{"compound": "cubic antiperovskite Mg3NAs", "method": "HSE06", "volume [Å3/atom]": 14.8}
{"compound": "monoclinic ScVO4", "space_group": "P2/c", "system": "at a pressure of 3 GPa", "method": "r²SCAN", "volume [Å3/atom]": 10.0, "experimental value": "ScVO4 (I41/amd) at ambient pressure: volume = 11.72 Å³/atom (diffraction)"}
{"compound": "C11b MoGe2", "system": "[100] axis strained uniaxially by -3.6%", "method": "PBEsol", "volume [Å3/atom]": 14.6, "experimental value": "unstrained MoGe2 (Pnma): volume = 15.65 Å³/atom (diffraction)"}
{"compound": "tetragonal Cu2AlGaS4", "space_group": "I-4", "method": "PBEsol+U", "volume [Å3/atom]": 18.2}
{"compound": "trigonal GaB2P2Sb", "space_group": "P3m1", "system": "at a pressure of 20 GPa", "method": "SevenNet-l3i5 (machine-learned potential)", "volume [Å3/atom]": 14.3}
{"compound": "trigonal NaMgCuF6", "space_group": "P312", "method": "PBEsol", "volume [Å3/atom]": 12.6}
{"compound": "monoclinic AlGa3S2Se4", "space_group": "Cm", "method": "PBEsol", "volume [Å3/atom]": 27.1}
{"compound": "MgLa2GeO6", "space_group": "R-3", "system": "+1% uniaxial strain along [11-20]", "method": "r²SCAN", "volume [Å3/atom]": 11.8}
{"compound": "Mg2Al5In", "space_group": "C222", "method": "PBEsol", "volume [Å3/atom]": 18.5}
{"compound": "orthorhombic Ta2NbPd6Al3", "space_group": "Cmmm", "method": "PET-OMAD-S (machine-learned potential)", "volume [Å3/atom]": 14.9}
{"compound": "Zn4SSeTe2", "space_group": "Cm", "system": "+1.5% uniaxial strain along [010]", "method": "Stillinger-Weber (force field)", "volume [Å3/atom]": 25.1}
{"compound": "rhombohedral In2Ga2AlN5", "space_group": "R3m", "method": "r²SCAN+D3(BJ)+SOC", "volume [Å3/atom]": 12.7}
{"compound": "KLiZnS2", "space_group": "I-4m2", "method": "PET-MAD-S 1.6 (machine-learned potential)", "volume [Å3/atom]": 20.5}
{"compound": "orthorhombic Sn2GeSi", "space_group": "Pmm2", "system": "+0.75% biaxial strain parallel to (001)", "method": "PET-OMat-S (machine-learned potential)", "volume [Å3/atom]": 29.1}
{"compound": "orthorhombic Ga5PAs3Sb", "space_group": "Imm2", "method": "PET-OMat-S (machine-learned potential)", "volume [Å3/atom]": 24.4}
{"compound": "rhombohedral InS", "space_group": "R3m", "method": "r²SCAN+D3(BJ)", "volume [Å3/atom]": 26.4, "experimental value": "InS (Pnnm): volume = 23.29 Å³/atom (diffraction)"}